Calculated properties

We ran PET-MAD-S 1.6 (machine-learned potential) on Ba2 Ga1 Si1 Zn2 [P-6m2] and found that its energy of formation is -0.43 eV/atom.
We ran MS0 on pyrochlore calcium pyrotantalate (uniaxial strain ∥ [111]: -1.5%) and found that its volume is 12.9 Å³/atom. Measurements on unstrained Ca2Ta2O7 (Fd-3m) find a volume of 12.67 Å³/atom (diffraction).
We ran r²SCAN on Ge1 Si1 [I212121] (remark: without LO-TO splitting) and found that its top optical phonon is 479 cm-1. As measured, Si0.5Ge0.5 (diamond-type random alloy, Fd-3m) has a highest zone-centre phonon of 490 cm⁻¹ (film, 300 K, Raman scattering).
When tetragonal hafnia (uniaxial strain ∥ [001]: +1.5%) is calculated with MACE-MPA-0 (machine-learned potential), the volume is 11.4 Å³/atom. Experimentally, unstrained HfO2 (P21/c) has a volume of 11.53 Å³/atom (diffraction).
When Cu1 In1 Pt2 [Cmmm] is calculated with HSE06, the calculated band gap is 0.00 eV.
We ran DD-RSH-CAM on Ag1 Cl3 Mg1 [R-3] and found that its calculated band gap is 6.35 eV.
We ran r²SCAN on As2 Ga3 In1 P1 Sb1 [Pm] and found that its calculated band gap is 0.00 eV.
When Al1 Ga1 N2 [R3m] ((0001)-plane biaxial strain: +3.6%, cell clamped out of plane) is calculated with optB88-vdW, the energy relative to the unstrained cell is 39.62 meV/atom and the mean in-plane stress, positive in tension is 14.72 GPa.
When As1 Au2 S4 Sb1 [P1] (-2% isotropic strain within the (010) plane) is calculated with PBEsol, the volume is 23.7 Å³/atom.
We ran PET-OMAD-S (machine-learned potential) on Cd1 In2 Pt2 Sc1 [P-4m2] and found that its volume is 21.5 Å³/atom.
We ran HSE06 on MgAs2 [I4122] and found that its calculated smallest direct gap is 1.516 eV.
We ran HSE06 on Ni4 Rh1 Ta1 [F-43m] (-1.5% isotropic strain within the (001) plane) and found that its calculated band gap is 0.00 eV.
When Al1 O1 Zr6 [R-3] is calculated with mBEEF, the density of states within about 0.2 eV of the Fermi level is 0.831 states/eV per atom.
We ran r2SCAN+D3(BJ) on RuSe2 [C2/m] (+2.4% shear strain between [001] and [010]) and found that its mean distance to the nearest neighbour is 2.401 Å, its shortest distance from Se to its first shell of neighbours is 2.359 Å and its longest distance from Se to its first shell of neighbours is 2.567 Å.
We ran WC on TaP2 [Immm] and found that its volume is 15.9 Å³/atom.
We ran BEEF-vdW on Ba1 Bi1 Ca1 F1 [P4/nmm] and found that its energy of formation is -2.04 eV/atom.